Crystal, Symmetry, System, Theory, Result, measured
orthorhombic CaO3Po, No. 62, -, r2SCAN with spin-orbit coupling, r2SCAN spin splitting at the valence band maximum 0.000 meV; r2SCAN-calculated Rashba SOC parameter α of the VB edge 0.00 eV Å; spin splitting at the bottom of the conduction band with the r2SCAN meta-GGA 0.000 meV; Rashba parameter at the conduction band minimum (r2SCAN) 0.00 eV Å; valley splitting at the valence band maximum (r2SCAN) 0.000 meV, -
strained Si(111) (−1%) functionalized with ⅔ monolayer of H and ⅓ monolayer of Br, -, -, PBEsol, grafting energy E_graft -0.257 eV per site, -
CuH, P63mc, -, r2SCAN+rVV10, magnetic moment per atom 0.00 μB per atom, -
BeCN2, Pnma, (011) surface, r2SCAN+rVV10, surface energy σ 0.71 J m-2, -
GaInSb2 deformed to −0.3% strain, -, -, PBEsol, energy above the parent binary compounds 15.6 meV/atom, -
orthorhombic Cs2Ge2Pt3Si2, No. 23, -, r2SCAN+rVV10, magnetic moment per atom 0.00 μB per atom, -
Sr in 10 nm of Ga17In19N36, -, -, drift-diffusion with HSE06 capture coefficients and radiative matrix elements, base-10 logarithm of the internal quantum efficiency at 10 A·cm⁻² -2.04 %, -
orthorhombic PbTe3Th, No. 62, -, r2SCAN+rVV10, calculated density 8.13 g/cm3; formation energy with respect to competing phases 34 meV/atom; E_coh 4.41 eV per atom, -
wurtzite zinc monoxide, No. 186, -, PBE0, atomic volume 11.9 A^3/atom, "volume 11.90 Å³/atom (298 K, diffraction)"
tetragonal Nb5P4, No. 87, -, r²SCAN, formation enthalpy -0.87 eV per atom, -
epsilon-tungsten hemicarbide, -, -, r²SCAN, magnetic moment per atom 0.00 μB per atom, -
orthorhombic CaGa (010), No. 63, -, r2SCAN+rVV10, work function 2.80 eV, -